* LaNi2As2 (I4/mmm): PET-OMat-S (machine-learned potential) formation enthalpy -0.83 eV per atom
* ordered Ge0.2Si0.8 (R3m, rhombohedral), neutral vacant Si site (VSi) (site 5 of 8), 30-atom cell, Si-rich growth conditions: DFT (PBE) (remark: doubtful: it includes the strain energy of another functional's geometry) energy of formation 3.36 eV
* NbW2Mo2 (Fmm2, orthorhombic), (010) surface plane, 9.0-Å-thick slab: PET-OMat-S (machine-learned potential) surface energy γ 2.85 J/m²
* PtIn2 (Fm-3m, cubic), (111) surface plane, 11.2-Å-thick slab: revPBE (remark: doubtful: the k-mesh, or the interpolation on it, may be too coarse) mean density of states in a window of roughly ±0.2 eV centred on EF 0.570 states/eV per atom
* cesium lead bromide (I4/mcm, tetragonal), (100) surface plane, 4.1-Å-thick slab: PET-OMAD-S (machine-learned potential) surface energy γ 0.19 J/m²
* rhombohedral chromium(III) chloride: DFT-LDA largest atomic spin magnetic moment 2.878 Bohr magnetons [experiment: ordered moment 2.86 μB (single crystal, for Cr, 5.5 K, single-crystal neutron diffraction)]
* TiTaGe2Si2 (F222, orthorhombic), (110) surface plane, 6.3-Å-thick slab: r2SCAN meta-GGA work function φ 4.72 eV
* ordered SnS1.5Se0.5 (Cm, monoclinic), nanosheet, 4 monolayers: r2SCAN+D3(BJ)-ATM (remark: doubtful) average electron effective mass 0.38 m₀
* AlGa3PAs2Sb (Cm, monoclinic): GFN1-xTB (tight binding) G_Hill 26.90 GPa, E_Hill 70.39 GPa, max. Γ phonon freq. (computed cell) 361.1 1/cm, ΔE_mix vs. P-42m Ga4PAs2Sb and P-42m Al4PAs2Sb -26.11 meV/atom, isotropic Poisson ratio (VRH) 0.308, empirically predicted hardness HV 4.062 GPa
* In2AlP3 (Imm2, orthorhombic), (010) surface plane, 6.1-Å-thick slab: RPBE ionization potential (IP) 5.15 eV
* Cd8SSeTe6 (Pmm2), neutral Te vacancy (site 1 of 3), 32-atom cell: DFT (PBE) mean outward NN displacement Δr around the defect -0.123 Å, displacement d_max of the most displaced host atom 1.105 Å
* SnSSe (P3m1, trigonal), neutral vacant Se site (VSe) (site 2 of 2), pure-element reservoirs, 24-atom supercell: PBE+D3(BJ) energy of formation 1.33 eV
* rhombohedral chromium tribromide: LDA (VWN) net magnetization 0.75 μB per atom [experiment: saturation moment per atom 0.75 μB (BiI3 type, saturation magnetization, easy axis c)]
* WC-type chromium monocarbide (P-6m2, hexagonal), (11-20) surface plane, 8.0-Å-thick slab: optB88-vdW (remark: doubtful) work function φ 4.31 eV
* Zr2SiGeO8 (Pmmm): mBJ (remark: doubtful) harmonic mean of the directional hole effective masses 3.114 m₀
* A15 tungsten, (001) surface plane, 3.1-Å-thick slab: DFT (PBEsol) mean NN distance 2.419 Å, slab thickness d between the centres of the outermost atoms 2.256 Å, separation of the closest pair of atoms 2.256 Å
* ordered Ge0.25Si0.75 (Cm, monoclinic): r2SCAN meta-GGA mean separation ⟨d⟩ between germanium and its 4 closest neighbors 2.398 Å
* ordered Ge0.9Sn0.05Si0.05 (Cm, monoclinic): PET-OMat-S (machine-learned potential) speed of sound (longitudinal, polycrystalline) 4.681 km/s, aggregate shear-wave velocity VS 2.845 km/s, elastic Debye temperature θD 322.9 K
* Al3GaTeSeS2 (P1, triclinic): DFT (PBEsol) average volume per atom 25.8 Å³ per atom
* rock-salt tin selenide, (001) surface plane, 8.9-Å-thick slab: HSE06 hybrid DFT (remark: doubtful: the step to a band edge, which was taken from another method's bands, may not hold here) electron affinity (EA) 3.60 eV [experiment: SnSe (orthorhombic (GeS-type, Pnma)): electron affinity 4.03 eV ((100) face, photoemission plus optical absorption)]
* TiNiSi (F-43m, cubic): HSE03 calculated electronic band gap 0.87 eV
* 4H-PbI2 (P63mc), sheet, 3 layers: HSE06@PBE calculated direct band gap 2.977 eV [experiment: PbI2 (P63mc): optical gap 2.58 eV (nanostructure, 3 layers, 3 nm, 4 K, exciton photoluminescence peak wavelength)]
* Zr2CN (R-3m, rhombohedral), (11-20) surface plane, 8.2-Å-thick slab: MACE-MPA-0 (machine-learned potential) surface energy γ 2.87 J/m²
* TaNb2N3 (Amm2), S substituting for N (next to 2 Nb and 4 Ta), 16.7% S: AM05 mean density of states in a window of roughly ±0.4 eV centred on EF 0.191 states/eV per atom
* ScCu3In2O6 (C2/m, monoclinic): r2SCAN+D3(BJ)-ATM calculated direct band gap 1.419 eV
* TaIrS4 (Pmn21, orthorhombic), nanosheet, layer number N = 1: PET-OMat-S+D3(BJ) (machine-learned potential) formation enthalpy -0.80 eV per atom
* Hf2Nb4C5 (C2): DFT (PBEsol) average volume per atom 12.4 Å³ per atom
* PtCu2 (P-3m1, trigonal): DFT (PBE) lattice parameter a 2.698 Å, c-axis length 6.397 Å
* VPtNi (Imm2, orthorhombic), (110) surface plane, 10.8-Å-thick slab: DFT (PBE) work function φ 4.99 eV
* BiSbSTe2 (R3m, rhombohedral), neutral interstitial Te (Te_{i}), pure-element reservoirs, 35-atom supercell: PBE+D3(BJ) energy of formation 2.29 eV
* anti-rutile dititanium nitride: PET-MAD-S 1.6 (machine-learned potential) average volume per atom 12.3 Å³ per atom [experiment: volume 12.37 Å³/atom (diffraction)]
* nickel cobalt sulfide (I41/amd, tetragonal): DFT (PBE) lattice parameter a 6.609 Å, c-axis length 9.332 Å